First-principles data

Q: What does HSE06 give for the (001) surface plane of orthorhombic strontium stannate in Pnma (outermost layer 2 O, subsurface O, from the bulk band edges)?
A: The VBM depth below vacuum is 7.40 eV.
Measurements on SrSnO3 (Pnma) find an ionisation energy of 7.923 eV (film, 11 nm, in situ UPS).

Task: estimate the r2SCAN with HSE06 band edges result for O on N's site in Mg2GaPN4 in Pmn21 (site 2a at 0 0.66 0.67).
Answer: number of unpaired spins in charge state +1 0.00, number of unpaired spins in charge state 0 1 and number of unpaired spins in charge state -1 0.00